With r²SCAN, we obtain for ZrTi3Si2Ge2 [Pm] a V/N of 16 Å^3/atom.
Calculations on Ta2W2Ti [P-1] with GGA-PBEsol yield a V/N of 16 Å^3/atom.
Calculations on TaSnS3Te [P3m1] with r2SCAN+D3(BJ) yield a crystal density of 6.401 g/cm^3, a mean nearest-neighbor separation of 2.629 Å, an a-axis length of 3.423 Å, a unit-cell parameter c of 13.38 Å and a ⟨d⟩ from the Sn site to its 6 NNs of 2.889 Å.
Experiment gives InVO4 (Cmcm) a highest zone-centre phonon of 918 cm⁻¹ (Raman). With r²SCAN, we obtain for orthorhombic indium vanadate (remark: without LO-TO splitting) a highest optical phonon frequency at Γ of 943 cm-1.
With vdW-DF3-opt2, we obtain for MoBr6 [R-3] (P = 8 GPa) a V/N of 23 Å^3/atom.
Calculations on Cu4Zr2Se3S3 [Cm] with PET-OMAD-S+D3(BJ) (machine-learned potential) yield a GH of 25.79 GPa, a Young's modulus (Voigt–Reuss–Hill average) of 68.07 GPa, a largest normal-mode wavenumber at the simulation cell's Brillouin-zone center of 363.0 cm-1, a formation energy referenced to the C2/m phases of Cu2ZrS3 and Cu2ZrSe3 of 11.59 meV/atom, an isotropic Poisson ratio (VRH) of 0.320 and a longitudinal sound speed in the polycrystalline material of 4.072 km/s.
With MACE-MPA-0+D3(BJ) (machine-learned potential), we obtain for Ti2Pt2S7Te [Cm] a compression modulus of 53 GPa.
With HSE, we obtain for LaLuTa2O8 [C2] a mean interatomic distance between lutetium and its 8 nearest neighbouring atoms of 2.372 Å and a mean interatomic distance between lanthanum and its 8 nearest neighbouring atoms of 2.469 Å.